AcTe (Fm-3m) was studied in DFT (PBE), where its density ρ equals 7.85 g cm⁻³, its energy above the lowest-energy combination of other phases equals -111 meV per atom, its atomization energy per atom equals 4.54 eV/atom and its DOS at E_F equals 0.66 per eV per atom.
Within r2SCAN meta-GGA, Gd2Fe2I (P-6m2) is found to have an average volume per atom of 25.1 Å3/atom.
EuCuSF (P4/nmm) was studied in r2SCAN meta-GGA, where its density ρ equals 6.78 g cm⁻³, its energy above the lowest-energy combination of other phases equals 56 meV per atom and its atomization energy per atom equals 4.73 eV/atom.
Within RPBE, Ni3Ru/Ni(111) at 0 °C is found to have a normalized first moment of the d-projected DOS of -1.52 eV, an E_exch with layer 2 (minimum) of -0.01 eV and an E_ads(CO) of -1.73 eV.
Within r2SCAN meta-GGA, SrZn2P2 (P-3m1) is found to have a net magnetic moment μ of 0.00 μB/atom.
Within r2SCAN meta-GGA, Na2PtO2 (Immm) is found to have an average volume per atom of 13.5 Å3/atom. In experiments on it, the volume is 13.71 Å³/atom (diffraction).
the ErHS (211) surface (P4/nmm) was studied in r2SCAN meta-GGA, where its surface energy γ equals 1.22 J m-2.
Mg3AlP3 (P2/m) was studied in r2SCAN meta-GGA, where its net magnetic moment μ equals 0.00 μB/atom.